Simulation summary

Sr9Bi3N2 (P-3m1)
functional: r2SCAN+rVV10, from the Fermi surface
⟨ωp⟩: 2.06 eV

Al₅Co₂Ta (I4/mmm), (114) surface, spin-unpolarized
functional: r2SCAN meta-GGA
E_vac − EF: 4.69 eV

Rh₄Ni₅ (I4/mmm), (301) surface
functional: DFT-LDA
γ_surf: 2.45 J/m²

Sc₂GeTe₄ (C2/m)
functional: r2SCAN meta-GGA
cell volume per atom: 29.9 Å³ per atom

Bi3OTe3 (P63/m)
functional: r2SCAN+rVV10, harmonic
lowest cell-doubling phonon frequency (r2SCAN, negative if imaginary): 9 cm⁻¹
highest zone-centre mode frequency from r²SCAN, neglecting LO–TO splitting: 399 cm⁻¹
r2SCAN-calculated lowest optical vibrational frequency at Γ (minus sign for imaginary modes): 3 cm⁻¹
average phonon frequency (r2SCAN): 113 cm⁻¹
zero-point energy (r2SCAN): 21.1 meV per atom
upper-to-lower edge frequency ratio of the lowest phonon band gap (r2SCAN, 1 if no gap): 1.12

Tm4PdTl (F-43m), (111) surface
functional: r2SCAN meta-GGA
γ_surf: 1.12 J/m²

LaCa₂N₂ (R3̄m)
functional: r2SCAN meta-GGA
ΔEf: -1.13 eV per atom

BaSeO₃ (barium selenite) (P2₁/m)
functional: r2SCAN+rVV10
incompressibility: 55 GPa

Sr₃B₂O₆ (R3̄c), temperature: 300
functional: Boltzmann equation in PET-MAD, on a structure that the potential relaxed and DFT didn't
mean lattice thermal conductivity κL at 300 K (BTE, machine learning potential): 1.24 W m-1 K-1
phonon thermal conductivity in the direction of highest conductivity at 300 K from Boltzmann transport calculations with an ML potential: 1.30 W m-1 K-1
min. principal κL (300 K, BTE, MLIP): 1.11 W m-1 K-1
κph anisotropy ratio (max/min, 300 K, MLFF + BTE): 1.18
mean lattice contribution to the thermal conductivity at 300 K with all elements monoisotopic (Boltzmann equation, machine-learnt potential): 1.29 W m-1 K-1
phonon ⟨Γ/ω⟩ at 300 K (MLIP, BTE): 5.88 %

PtLuP (P6̄m2)
functional: r2SCAN meta-GGA
D_calc: 12.18 g cm⁻³
E_compound − E_competing phases: -30 meV per atom
atomization energy per atom: 5.87 eV per atom
DOS(EF): 0.32 per eV per atom

anatase (titanium(IV) oxide)
functional: r2SCAN meta-GGA
ε∞ (r2SCAN): 6.01
measured: electronic permittivity 6.25 (anatase, single crystal, from square of refractive index)

BiCd₂O₆As (Cmc2₁)
functional: phonons at Γ and the response to a field (r2SCAN)
AMSET input static dielectric constant ε0: 14.9
effective energy of the polar optical phonons: 40 meV

OsTaSb (F4̄3m)
functional: HSE06 hybrid DFT
calculated smallest direct gap: 2.35 eV

AuHf (Pm3̄m), (111) surface
functional: DFT (PBEsol)
γ_surf: 1.67 J/m²

Sc3CrO6 (R-3)
functional: Boltzmann equation in r2SCAN
remark: without scattering by spins
κL,max/κL,min (r2SCAN, 300 K): 1.13
r2SCAN phonon thermal conductivity κph in the direction of poorest heat conduction at 300 K: 17.35 W m-1 K-1
average lattice thermal conductivity at 300 K from the Boltzmann transport equation with r2SCAN: 18.80 W m-1 K-1

OsReC (P6₃mc)
functional: rev-vdW-DF2
cell volume per atom: 11.5 Å³ per atom

MgBeSi2Sb4 (I-4)
functional: derived from AMSET without the carriers' screening of phonons (r2SCAN's bands fitted to HSE06's, with spin-orbit coupling), and from the phonons' Boltzmann equation (r2SCAN)
maximum p-type thermoelectric figure of merit at 900 K (κL scaled from 300 K): 0.612

Sc₂Si₂O₇ (scandium pyrosilicate) (C2/m), temperature: 300
functional: Boltzmann equation in PET-OMat, on a structure that the potential relaxed and DFT didn't
coherence fraction κC/κL at 300 K (MLIP, BTE): 4.92 %
4ph share of the total scattering rate of heat-carrying phonons at 300 K (phonon BTE with an ML potential): 8.4 %
MLIP-BTE mean free path Λ50 at 50% thermal conductivity accumulation at 300 K: 33.9 nm
lattice thermal conductivity along the a axis at 300 K from the Boltzmann transport equation with a machine learning interatomic potential: 8.11 W m-1 K-1
bb component of the lattice thermal conductivity tensor at 300 K (BTE with MLIP force constants): 8.10 W m-1 K-1
phonon thermal conductivity along the c axis at 300 K from the BTE with an ML potential: 9.77 W m-1 K-1
measured: thermal conductivity 9.3 W/(m K) (polycrystal, 295 K, steady-state thermoreflectance)

ordered Cs₀.₅Li₀.₅F (C2/c)
functional: HSE06 hybrid DFT
calculated smallest direct gap: 8.76 eV
calculated electronic band gap Eg with SOC included: 8.70 eV

Al₄SiO₈ (C2/m)
functional: HSE06 hybrid DFT
HSE06 BTE lattice thermal conductivity κL in the best-conducting direction at 300 K: 42.67 W m-1 K-1

InCd₂AgS₄ (Pmn2₁), temperature: 300
functional: HSE06 hybrid DFT
lattice thermal conductivity along the c axis at 300 K (BTE, HSE06): 3.60 W m-1 K-1

NbSc₃O (Pm3̄m), (210) surface
functional: r2SCAN meta-GGA
E_vac − EF: 3.31 eV

GaMgCuTe₃ (Cm)
functional: r2SCAN+rVV10
κL along a at 300 K (BTE, r2SCAN): 6.87 W m-1 K-1
κ_lat,b (300 K, BTE, r2SCAN): 8.81 W m-1 K-1
κph ∥ c (300 K, BTE, r2SCAN): 6.85 W m-1 K-1
thermal-conductivity-weighted median phonon mean free path at 300 K from r2SCAN BTE calculations: 105.5 nm
isotope-pure κph at T = 300 K, averaged over directions (BTE, r2SCAN): 7.73 W m-1 K-1
4-phonon to total scattering rate ratio for heat-carrying modes (phonon BTE, r2SCAN, 300 K): 16.5 %

CoHf₃Ge₃ (C2/m)
functional: r2SCAN meta-GGA
G: 83 GPa
Young's modulus (Y): 211 GPa